First-principles data

| formula | space group | case | method | remark | result | experimental value |
|---|---|---|---|---|---|---|
| Na₃Fr₂I₂Cl₃ | Cm | - | HISS | - | theoretical band gap 5.0 eV | - |
| Au₄Pd₂Sr | I4/mmm | - | PET-MAD-S 1.6 (machine-learned potential) | - | volume 19 Å³/atom | - |
| AlCu₂Ti₃ | P4/mmm | - | PBEsol | - | volume 14 Å³/atom | - |
| MgScCu | I4mm | - | r²SCAN | - | resistivity times mean free path, ρλ (in the basal plane) 10.39 10⁻¹⁶ Ω m²; resistivity times mean free path, ρλ (along c) 9.378 10⁻¹⁶ Ω m² | - |
| Sc3Zn2Sn | P4/mmm | - | TM | doubtful: it includes the strain energy of another functional's geometry | formation energy -0.5 eV/atom | - |
| Au₈PtNi | P4/m | - | HSE06 | - | formation energy 0.1 eV/atom | - |
| CaZnGa2Si | Imm2 | - | HSE12+SOC | - | theoretical band gap 0.0 eV | - |
| Zn₂AsN₃ | Cmc2₁ | - | rev-vdW-DF2 | - | mean electron effective mass 0.19 m_e | - |
| GaAgZnTe₃ | Cm | - | HSE06 | doubtful: it includes the strain energy of another functional's geometry | formation energy -0.5 eV/atom | - |
| rocksalt lead monotelluride | Fm-3m | uniaxially strained by +2.25% along [110] | PBEsol | - | volume 34 Å³/atom | unstrained PbTe (Fm-3m): volume = 29.18 Å³/atom (diffraction) |
| GaRhV₆ | Pm-3 | - | r²SCAN | - | formation energy -0.3 eV/atom | - |
| chalcopyrite silver aluminium diselenide | I-42d | - | PBEsol | - | volume 24 Å³/atom | volume = 23.83 Å³/atom (diffraction) |
| bismuthinite (bismuth sulphide) | Pnma | uniaxially strained by -1.6% along [001] | HSE06+D3(BJ) | - | volume 23 Å³/atom | unstrained Bi2S3 (Pnma): volume = 24.91 Å³/atom (diffraction) |
| GaCuPdBa | R3m | - | rev-vdW-DF2 | - | lowest optical phonon at the zone centre (negative if imaginary) 57.58 cm⁻¹ | - |
| ZnBeTe₂ | Pmn2₁ | - | LDA | doubtful: it includes the strain energy of another functional's geometry | formation energy -0.4 eV/atom | - |
| Ag2Al | Cmcm | - | PBEsol+D3(BJ) | - | density of states within about 0.4 eV of the Fermi level 0.267 states/eV per atom | - |
| NbMoPt6 | P-6m2 | - | AM05 | - | density of states within about 0.4 eV of the Fermi level 0.679 states/eV per atom | - |
| V2Cu3Ir3 | P-6m2 | on the lattice of V2Ru3Ir3 | r²SCAN | - | density of states within about 0.2 eV of the Fermi level 0.654 states/eV per atom | - |
| Ti₂HgZnO₆ | R3 | - | HSEsol | - | theoretical band gap 3.9 eV | - |
| Zn₂Mg₂S₃Te | P3m1 | at 2 GPa | PET-MAD-S 1.6 (machine-learned potential) | without LO-TO splitting | highest zone-center phonon frequency 417 cm-1 | - |
| MnCu₂SiSe₄ | I-42m | - | PBEsol | - | largest spin moment on one atom 4.166 μB | - |
| ZnPt₄La | Cmmm | - | HSE06 | - | density of states within about 0.2 eV of the Fermi level 0.350 states/eV per atom; shear modulus (Hill average) 59.79 GPa; Young's modulus (Hill average) 159.9 GPa; Poisson's ratio (Hill average) 0.337; longitudinal speed of sound in a polycrystal 4.042 km/s; transverse speed of sound in a polycrystal 2.003 km/s | - |
| W₂TaC₂ | C2/m | - | PBEsol | - | density of states within about 0.4 eV of the Fermi level 0.392 states/eV per atom; highest zone-centre vibration of the computed cell 706.1 cm⁻¹ | - |
| zincblende Si₀.₅Ge₀.₅ | F-43m | uniaxially strained by +1.5% along [110] | r²SCAN | - | theoretical band gap 0.6 eV | Si0.5Ge0.5 (alloy, amorphous): optical gap = 1.43 eV (film, hydrogenated a-Si,Ge:H, about 50 at.% Ge, magnetron sputtered, Tauc plot) |